Computed values

According to GFN1-xTB (tight binding), RuO2 (P42/mnm) (-1% biaxial strain in the (001) plane) has a volume of 10.4 Å³/atom. Measurements on unstrained RuO2 (P42/mnm) find a volume of 10.46 Å³/atom (diffraction).
According to PBE, Sr2TiCrO6 (#123) (-0.75% equibiaxial strain in (001)) has a lattice constant a of 3.861 Å, a lattice constant c of 7.850 Å, a density of 5.265 g/cm³, a mean distance to the nearest neighbour of 2.091 Å, a shortest distance from Cr to its first shell of neighbours of 1.931 Å and a longest distance from Cr to its first shell of neighbours of 1.935 Å.
According to optB86b-vdW, CsPbCl3 (Amm2) has a calculated smallest direct gap of 2.377 eV.
According to r2SCAN+D4, hexagonal La2O3 (P-3m1) (-0.75% biaxial strain in the (10-10) plane) has a calculated band gap of 4.20 eV. Experiment gives unstrained La2O3 (hexagonal, P-3m1) a band gap of 5.8 eV.